DFT results

1. Mg2In2S5 (P-3m1, no. 164): r2SCAN average volume per atom 23 Å³/atom
2. h-boron nitride: r²SCAN+D4 average volume per atom 9 Å³/atom [expt.: volume = 9.04 Å³/atom (diffraction)]
3. Ta2NiAs (P21/m, no. 11): r2SCAN average volume per atom 15 Å³/atom
4. NdPt3Cu2 (P6/mmm): r2SCAN average volume per atom 17 Å³/atom
5. LiMo3O8 (C2/m, no. 12): r2SCAN average volume per atom 14 Å³/atom
6. Sr2Zr7O16 (R-3): r²SCAN0 average volume per atom 13 Å³/atom
7. Ba2GaGeP (P21/m): r2SCAN average volume per atom 32 Å³/atom
8. Rb3FeCl5 (I422, no. 97): r²SCAN+U+rVV10 average volume per atom 30 Å³/atom
9. W7Ni6 (R-3m, no. 166): r2SCAN average volume per atom 13 Å³/atom
10. Ba16Hf7ZrO32 (P4/mmm): PBE0 average volume per atom 17 Å³/atom
11. Pd32C (Pm-3m, no. 221), spin polarisation off: r²SCAN+rVV10 average volume per atom 15 Å³/atom
12. Y3N2 (R-3m, no. 166): optB86b-vdW average volume per atom 18 Å³/atom
13. Zr4Ni4Ge7 (I4/mmm), no spin: r2SCAN average volume per atom 15 Å³/atom
14. GdTiSbO6 (Pna21): r2SCAN average volume per atom 12 Å³/atom
15. zinc-blende InP (F-43m): r2SCAN average volume per atom 26 Å³/atom [expt.: volume = 25.27 Å³/atom (diffraction)]
16. TlCu7Ge8O8N8 (Cm, no. 8): r²SCANh average volume per atom 14 Å³/atom
17. Cs2O2 (Immm): r²SCAN+rVV10 average volume per atom 25 Å³/atom [expt.: volume = 26.11 Å³/atom (diffraction)]
18. Nd10Bi3Te3 (P-62m): r²SCAN+rVV10 average volume per atom 31 Å³/atom
19. Mg30CoMnO32 (P4/mmm): r²SCAN+U average volume per atom 9 Å³/atom
20. auricupride (Cu3Au): r2SCAN average volume per atom 13 Å³/atom [expt.: volume = 13.08 Å³/atom (diffraction)]
21. PrMg2Cu9 (P63/mmc, no. 194): r2SCAN average volume per atom 15 Å³/atom
22. AsS2 (C2/m, no. 12): r2SCAN average volume per atom 23 Å³/atom
23. RaCoO3 (C2/m, no. 12): r2SCAN average volume per atom 13 Å³/atom
24. Sc15In16TiS48 (P1, no. 1): HSE06+D3 average volume per atom 22 Å³/atom